Comparing methods with experiment: volume

### Rb2KInF6 (Fm-3m)
| source | value | notes |
|---|---|---|
| DFT (PBE) | 20.12 Å³/atom | calculated |
| DFT (r2SCAN) | 18.99 Å³/atom | calculated |
| WC | 19.16 Å³/atom | calculated |
| MACE-MPA-0 (machine-learned potential) | 20.13 Å³/atom | calculated |
| PET-MAD-S 1.6 (machine-learned potential) | 18.97 Å³/atom | calculated |
| DFT (PBEsol) | 18.91 Å³/atom | calculated |
| PBE0 | 19.48 Å³/atom | calculated |
| hybrid DFT (HSE06) | 19.5 Å³/atom | calculated |
| lab | 18.78 Å³/atom | 298 K, diffraction |

### RbYbP4O12 (P21/c)
| source | value | notes |
|---|---|---|
| DFT (r2SCAN) | 13.15 Å³/atom | calculated |
| lab | 13.08 Å³/atom | 296 K, diffraction |

### Ce2Zn17 (R-3m)
| source | value | notes |
|---|---|---|
| PET-OMat-S (machine-learned potential) | 16.55 Å³/atom | calculated |
| DFT (r2SCAN) | 15.99 Å³/atom | calculated |
| MACE-MPA-0 (machine-learned potential) | 16.41 Å³/atom | calculated |
| DFT (PBE) | 16.53 Å³/atom | calculated |
| DFT (PBEsol) | 15.56 Å³/atom | calculated |
| lab | 16.68 Å³/atom | diffraction |

### TiSnSb (Fddd)
| source | value | notes |
|---|---|---|
| DFT (r2SCAN) | 21.82 Å³/atom | calculated |
| PET-OMAD-S (machine-learned potential) | 21.14 Å³/atom | calculated |
| r2SCAN+D3(BJ)-ATM | 21.5 Å³/atom | calculated |
| DFT (PBE) | 22.11 Å³/atom | calculated |
| r2SCAN+rVV10 | 21.56 Å³/atom | calculated |
| DFT (PBEsol) | 21.15 Å³/atom | calculated |
| lab | 21.56 Å³/atom | diffraction |

### C22H18Cl2N2Pd (P-1)
| source | value | notes |
|---|---|---|
| r2SCAN+D3(BJ) | 10.05 Å³/atom | calculated |
| r2SCAN+rVV10 | 9.98 Å³/atom | calculated |
| SevenNet-l3i5+D3(BJ) (machine-learned potential) | 9.657 Å³/atom | calculated |
| rVV10 | 10.12 Å³/atom | calculated |
| lab | 11.11 Å³/atom | 200 K, diffraction |
| lab | 10.53 Å³/atom | 200 K, diffraction |

### NaAgF4 (I4/mcm)
| source | value | notes |
|---|---|---|
| PET-MAD-S 1.6 (machine-learned potential) | 13.35 Å³/atom | calculated |
| r2SCAN+D3(BJ) | 12.93 Å³/atom | calculated |
| hybrid DFT (HSE06) | 13.83 Å³/atom | calculated |
| r2SCAN+rVV10 | 12.83 Å³/atom | calculated |
| DFT (LDA) | 12.22 Å³/atom | calculated |
| DFT (PBEsol) | 13.5 Å³/atom | calculated |
| DFT (r2SCAN) | 13.17 Å³/atom | calculated |
| DFT (PBE) | 14.42 Å³/atom | calculated |
| lab | 13.50 Å³/atom | diffraction |

### Fe7C3 (Pnma)
| source | value | notes |
|---|---|---|
| r2SCANh | 9.27 Å³/atom | calculated |
| revPBE | 9.23 Å³/atom | calculated |
| HSE06+D3 | 9.62 Å³/atom | calculated |
| DFT (LDA) | 8.32 Å³/atom | calculated |
| DFT (PBE) | 9.06 Å³/atom | calculated |
| DFT (r2SCAN) | 9.12 Å³/atom | calculated |
| vdW-DF-cx | 8.79 Å³/atom | calculated |
| AM05 | 8.63 Å³/atom | calculated |
| lab | 9.31 Å³/atom | diffraction |

### C24H14O4 (P-1)
| source | value | notes |
|---|---|---|
| r2SCAN+rVV10 | 9.57 Å³/atom | calculated |
| lab | 10.24 Å³/atom | 296 K, diffraction |

### C5H6N6S4 (P-1)
| source | value | notes |
|---|---|---|
| r2SCAN+rVV10 | 11.69 Å³/atom | calculated |
| lab | 12.37 Å³/atom | 298 K, diffraction |

### Ba2InIrO6 (P-3m1)
| source | value | notes |
|---|---|---|
| DFT (r2SCAN) | 14.48 Å³/atom | calculated |
| lab | 14.56 Å³/atom | diffraction |

### LiPbPO4 (Pna21)
| source | value | notes |
|---|---|---|
| DFT (r2SCAN) | 13.17 Å³/atom | calculated |
| lab | 13.03 Å³/atom | diffraction |
| lab | 13.11 Å³/atom | diffraction |
| lab | 12.91 Å³/atom | diffraction |
| lab | 13.30 Å³/atom | 296 K, diffraction |

### ErAgW2O8 (C2/m)
| source | value | notes |
|---|---|---|
| hybrid DFT (HSE06) | 12.61 Å³/atom | calculated |
| DFT (r2SCAN) | 12.48 Å³/atom | calculated |
| lab | 12.60 Å³/atom | diffraction |